Computed values

At the DFT-PBE level, Co2 Ni4 Pd1 (space group R-3m, rhombohedral) shows a spin polarization near the Fermi level of -74.81 % and a maximum site-projected spin moment of 1.800 μB.
At the DFT-PBEsol level, Sb4S3Te3 (space group Immm) (at 2 GPa) shows a DOS within ~0.2 eV of EF of 0.604 states/eV per atom.
At the MACE-MPA-0 (machine-learned potential) level, In2 La1 O6 Sc1 (space group P-6m2, hexagonal) shows a ΔEf of -2.4 eV atom⁻¹.
At the RPBE level, Cu2ScAlO4 (space group P-3m1) shows an atomic volume of 12 A^3/atom.
According to DFT-PBEsol, In3Ga2AlN6 (space group P3m1) (-0.5% uniaxial strain along [0001]) (remark: doubtful: the gap is so narrow that the bands may be crossed or inverted) has a computed bandgap energy of 0.1 eV.
At the rev-vdW-DF2 level, Br1 Cl1 H2 Sr2 (space group P4mm, tetragonal) (+2.25% shear strain between [110] and [001]) shows an E_strained − E_unstrained of 0.837 meV per atom and a shear stress of 0.582 GPa.
At the DFT-PBE level, defect chalcopyrite cadmium gallium telluride shows an atomic volume of 33 A^3/atom. In the lab, it shows a volume of 31.32 Å³/atom (diffraction).
According to PBE+D3(BJ), VSeTe (space group P3m1) has a density ρ of 6.636 g cm⁻³, a mean nearest-neighbour (NN) spacing of 2.565 Å, an a-axis lattice constant of 3.413 Å, a lattice parameter c of 25.55 Å and an avg. NN distance at the V site (6 neighbors) of 2.584 Å.
At the DFT-PBE level, H2 Nb1 Sc1 (space group Pmmm, orthorhombic) (+3.6% biaxial strain in the (100) plane) shows a DOS within ~0.2 eV of EF of 0.469 states/eV per atom, an E_strained − E_unstrained of 22.16 meV per atom and an average in-plane normal stress (+ tensile, − compressive) of 8.261 GPa.
At the revPBE level, a 2D sheet of germanous oxide (GeO) shows a reciprocal of the direction-averaged inverse hole effective mass of 1.842 m₀.
According to DFT-PBE, Co2 Ni1 Si2 V1 (space group Pmn2_1, orthorhombic) (at 6 GPa) has an a-axis lattice constant of 3.613 Å, a cell length b of 5.588 Å, a lattice parameter c of 6.793 Å, a density ρ of 6.869 g cm⁻³, a mean nearest-neighbour (NN) spacing of 2.305 Å and a shortest V–X distance (X in the first shell) of 2.489 Å.
According to PET-OMAD-S (machine-learned potential), B1 In2 P3 (space group P3m1, trigonal) has a ΔEf of 0.1 eV atom⁻¹.
At the DFT-PBE level, a 2D sheet of Cu1 O6 Sn5 shows a WF of 4.5 eV.
At the DFT-PBEsol level, WS3 (space group P4/ncc) shows an atomic volume of 24 A^3/atom.
At the hybrid DFT (HSE06) level, Pd1 Sn1 Zr1 (space group F-43m, cubic) (+1.5% biaxial strain in the (111) plane, other dimensions held) shows a computed direct band gap of 1.356 eV.
At the GW (G0W0@PBE) level, strontium carbodiimide (SrCN2) (space group R-3m, rhombohedral) (on the lattice of CaCN2) shows a computed bandgap energy of 5.3 eV.
According to rev-vdW-DF2, C3 Mo3 Sn2 Zr2 (space group P3m1, trigonal) has a computed bandgap energy of 0.0 eV.
According to HSEsol, Hg1 Mn1 Te2 (space group P-3m1, trigonal) has a computed bandgap energy of 0.0 eV.
According to MEAM (force field), Co3 Ni1 (space group Pm-3m, cubic) has a Voigt–Reuss–Hill shear modulus of 98.43 GPa, a VRH Young's modulus of 255.5 GPa, a C11 of 308.1 GPa, a C12 of 162.2 GPa, a C44 of 120.3 GPa and a νH of 0.298.
At the PET-OMat-S+D3(BJ) (machine-learned potential) level, indium(II) telluride (InTe) (space group P-6m2, hexagonal) shows a C44 of 10.56 GPa.
According to PW91, a 2D sheet of Mo1 Re1 Se4 (remark: doubtful: it includes the strain energy of another functional's geometry) has a ΔEf of -0.4 eV atom⁻¹.
According to Stillinger-Weber (force field), hexagonal zinc telluride (space group P6_3mc, hexagonal) has a Voigt–Reuss–Hill shear modulus of 20.11 GPa, a VRH Young's modulus of 53.34 GPa, a C11 of 79.44 GPa, a C12 of 38.51 GPa, a C13 of 35.96 GPa and a C33 of 81.79 GPa. In the lab, ZnTe (F-43m) shows a shear modulus of 23.4 GPa and a Young's modulus of 61 GPa (literature aggregate value).
According to PET-OMat-S+D3(BJ) (machine-learned potential), Hf1 Se6 Sn1 Zr1 (space group P3m1, trigonal) (+2% biaxial strain in the (0001) plane) has an E_strained − E_unstrained of 8.335 meV per atom and an average in-plane normal stress (+ tensile, − compressive) of 2.597 GPa.
At the DFT-PBEsol level, titanium (Ti) (space group Im-3m, cubic) shows a density ρ of 4.833 g cm⁻³, a mean nearest-neighbour (NN) spacing of 2.775 Å, an a-axis lattice constant of 3.204 Å and a closest interatomic contact involving titanium of 2.775 Å. As measured, it has a density of 4.35 g/cm³ (β (bcc)) and a = 3.32 Å (BCC, above 882 C).